Task: estimate the DFT (PBEsol) result for hexagonal gallium nitride (ε_biax = +1% in the (0001) plane).
Answer: lowest optical phonon at the zone centre (negative if imaginary) 139.5 cm⁻¹, mean electronic relative permittivity 5.931 and long-wavelength refractive index (mean over directions) 2.435
As measured, unstrained GaN (P63mc) has an electronic permittivity of 5.35. As measured, unstrained GaN (wurtzite, P63mc) has a refractive index of 2.35 (at 1000 nm).

Task: estimate the PET-OMat-S (machine-learned potential) result for Al2CuCo (space group P4/mmm).
Answer: elastic constant C44 111.1 GPa, Poisson's ratio (Hill average) 0.295, longitudinal speed of sound in a polycrystal 6.240 km/s, transverse speed of sound in a polycrystal 3.366 km/s and elastic Debye temperature 482.8 K

Q: What does r2SCAN meta-GGA give for calcium magnesium metasilicate diopside?
A: The shortest distance from O to its first shell of neighbours is 1.591 Å and the longest distance from O to its first shell of neighbours is 1.688 Å.

Task: estimate the PBE0@PBE result for YNbO4 (space group Cmmm) (at 5 GPa).
Answer: theoretical band gap 5.02 eV
When YNbO4 (monoclinic fergusonite, C2/c) at ambient pressure is measured, the band gap is 4.55 eV (powder, UV-vis diffuse reflectance).

Q: What does DFT-LDA give for SiCl3 (space group C2/m)?
A: The lowest optical phonon at the zone centre (negative if imaginary) is 33.02 cm⁻¹.

Task: estimate the DFT-LDA result for Zn3LuPAs2 (space group P-6m2) (uniaxial strain ε = +0.5% along [0001]).
Answer: lattice constant a 4.322 Å, lattice constant c 10.26 Å, density 5.519 g/cm³, mean distance to the nearest neighbour 2.361 Å, shortest distance from Lu to its first shell of neighbours 2.495 Å and longest distance from Lu to its first shell of neighbours 2.495 Å

Q: What does r2SCAN meta-GGA give for sodium metasilicate (Na2SiO3) (space group Cmc21)?
A: The formation energy is -2.60 eV/atom.
In the lab, Na2SiO3 (Cmc21) shows a formation enthalpy of -1556.7 kJ/mol (298 K).

Q: What does DFT (PBEsol) give for Ni8CO (space group P4/mmm) (spins antiparallel between neighbouring (110) planes)?
A: The volume is 10.1 Å³/atom.